DFT results

Q: What does r2SCAN+D4 give for GaTeBr in #156?
A: The sliding barrier ΔE_slide is 0.99 meV/Å^2.

Task: estimate the HSE06 result for NaReN2 in P63/mmc.
Answer: calculated minimum direct band gap 2.63 eV and calculated Eg (with SOC) 0.66 eV

Q: What does r2SCAN+rVV10 give for ordered BiCd0.5Zn0.5O2Br0.5Cl0.5 in #6?
A: The G is 21 GPa and the E-modulus is 55 GPa.

Task: estimate the HSE06 result for Sn12RhGe3O31F in #42.
Answer: theoretical density 6.81 g cm⁻³

Q: What does r2SCAN give for K4ZnO3 (potassium zinc oxide) in #2?
A: The bulk modulus K is 30 GPa.

Q: What does r2SCAN give for Sc27GeN25 in #99?
A: The E_f is -2.07 eV/atom.

Task: estimate the r2SCAN result for SrMg2Si2 (strontium magnesium silicide) in #139.
Answer: G 43 GPa and E-modulus 104 GPa

Q: What does r2SCAN give for Bi2Ru2O7 in Fd-3m?
A: The bulk modulus K is 189 GPa.

Task: estimate the r2SCAN result for burnt lime in #194.
Answer: volume per atom 13.8 Å^3/atom
Experiment gives CaO (Fm-3m) a volume of 13.97 Å³/atom (293 K, diffraction).

Q: What does r2SCAN give for intermetallic Li2Ni2Ga3 in #12?
A: The theoretical density is 6.19 g cm⁻³, the energy above the lowest-energy combination of other phases is 105 meV per atom, the cohesive energy per atom is 3.29 eV/atom and the density of states at the Fermi energy is 0.28 per eV per atom.

Q: What does r2SCAN give for a (21-1)-oriented surface of TaWB2 (tantalum tungsten boride) in #11 (remark: on (21−1), next to Ta and W)?
A: The kinetic barrier to dissociative adsorption of N2 gas with the r2SCAN meta-GGA is 0.45 eV.

Q: What does r2SCAN give for ordered Mg0.75Zn0.25In2S4 in #10?
A: The calculated electronic band gap is 1.35 eV.

Q: What does PBEsol give for Ta3WNi2N (tantalum tungsten nickel nitride) in #227?
A: The G is 139 GPa and the E-modulus is 358 GPa.

Q: What does r2SCANh give for CaBe8N6 (calcium beryllium nitride) in #12?
A: The volume per atom is 7.4 Å^3/atom.

Task: estimate the r2SCAN result for the (013) surface of LaPtAuSn2 in P21/m.
Answer: surface energy 1.01 J/m^2

Q: What does r2SCAN give for Cu3TaSeS3 in R3m?
A: The E_f is -0.70 eV/atom.

Q: What does r2SCAN give for a (118)-oriented surface of AcNi2As2 (actinium nickel arsenide) in #139 (non-spin-polarized)?
A: The surface energy is 0.90 J/m^2.

Q: What does HSE06 give for o-silicon diphosphide in #62?
A: The volume per atom is 22.4 Å^3/atom.
As measured, SiP2 (Pa-3) has a volume of 15.36 Å³/atom (diffraction).

Task: estimate the HSE06 result for ZnLi4TeO6 in #12.
Answer: calculated minimum direct band gap 4.59 eV, theoretical density 4.80 g cm⁻³ and energy above the lowest-energy combination of other phases 10 meV per atom

Q: What does r2SCAN give for Mn4Pd9In3 in I4/mmm?
A: The net magnetization is 0.03 μB per atom.

Q: What does PBE0 give for Na7Be8GaCmO4(AsO4)7 in C2 (remark: the magnetic order is undecided)?
A: The maximum local magnetic moment is 6.43 Bohr magnetons and the net magnetization is 0.12 T.

Task: estimate the r2SCAN result for CeThTi6O16 in Cm (remark: without LO-TO splitting).
Answer: ω_max(Γ) 882 cm-1

Task: estimate the r2SCAN+rVV10 result for ordered Sn0.75Ge0.25Se in #26.
Answer: E_f -0.41 eV/atom

Q: What does PBEsol give for YFe2Si3 (yttrium iron silicide) in #164?
A: The volume per atom is 14.1 Å^3/atom.

Q: What does HSE06 give for BaHfSb2 (barium hafnium antimonide) in #166?
A: The calculated electronic band gap is 0.00 eV.

Q: What does band alignment (HSE06, as a correction to r2SCAN+rVV10) give for the NbAgKCsS4(010) surface in #15 (against: InP)?
A: The E_CBM − E_CBM(InP) for the most stable facet in HSE06 is 2.30 eV, the hole barrier height Φh from InP (HSE06, most stable facet) is -0.58 eV and the lower of the HSE06 electron and hole injection barriers from InP is -0.58 eV.

Task: estimate the HSE06 result for CsDyTe2 in R-3m (remark: 4f levels left out).
Answer: calculated minimum direct band gap 2.79 eV and calculated Eg (with SOC) 1.68 eV

Task: estimate the HSE06 (on a learned potential's structures, which DFT didn't relax again where its forces were small, with any size correction from that potential's own relaxations, and in HSE06's lattice) result for Mg6PtO8 (magnesium platinum oxide) in #63 (ion: Cu, by: interstitial, directions: 1).
Answer: copper interstitial migration energy along the most favorable pathway (HSE06) 4.43 eV

Task: estimate the r2SCAN result for Y2LaSbN in #63.
Answer: volume per atom 23.9 Å^3/atom

Q: What does r2SCAN give for BaScO3 (barium scandium oxide) in #221?
A: The maximum local magnetic moment is 0.34 Bohr magnetons, the net magnetization is 0.16 T, the absolute value of the spin polarization at EF is 100 % and the energy gain of the FM state over the most stable alternative spin configuration is 24 meV per magnetic atom.

Q: What does r2SCAN give for a neutral missing O atom (v_O) in TaNb38O40 (tantalum niobium oxide) in #1 (μ_O at the O-rich limit)?
A: The ΔEf is 1.83 eV.

Q: What does r2SCAN give for Ni21Ga2B6 (nickel gallium boride) in #225 (remark: the magnetic order is undecided)?
A: The maximum local magnetic moment is 0.70 Bohr magnetons, the net magnetization is 0.08 T, the absolute value of the spin polarization at EF is 34 % and the energy gain of the FM state over the most stable alternative spin configuration is 14 meV per magnetic atom.